Computed values

orthorhombic SnSi3O8 (Immm, #71), In replacing Sn, 1 out of 4
functional: DFT-r2SCAN
computed largest Eg near the Fermi energy: 4.583 eV
computed energy gap between occupied and unoccupied states: 0.000 eV

(110) tetragonal Ca2ZnN2 surface (I4/mmm, #139), film thickness 10.0 Å
functional: DFT-PBEsol
specific surface energy: 0.66 J/m²

L21 Ni2MnIn, neutral vacancy on the In sublattice, 32-site supercell, all Δμ = 0 relative to the elemental phases
functional: SevenNet-0 (machine-learned potential)
formation energy: 1.42 eV

alpha-GeSe (Pnma), sheet, 1 layer
functional: DFT-HSE06
VBM depth below vacuum: 4.78 eV
experiment: GeSe (orthorhombic (GeS-type, Pnma)): ionisation energy = 5.47 eV (photoemission)

monoclinic Ga3PAsSb (Cm, #8)
functional: PET-OMAD-S (machine-learned potential)
frequency of the lowest Γ-point optical mode (negative values denote imaginary frequencies): 65.07 1/cm

titanium(IV) oxide (TiO2), (001)-oriented film, approximately 14 Å thick
functional: DFT (LDA)
VBM depth below vacuum: 6.95 eV

Pb3S2Se (Imm2), (100) surface, 6.5 Å film
functional: DFT-PBE
specific surface energy: 0.49 J/m²

BN (F-43m), (110) surface, 7.7 Å film
functional: DFT-PBEsol
VBM depth below vacuum: 6.62 eV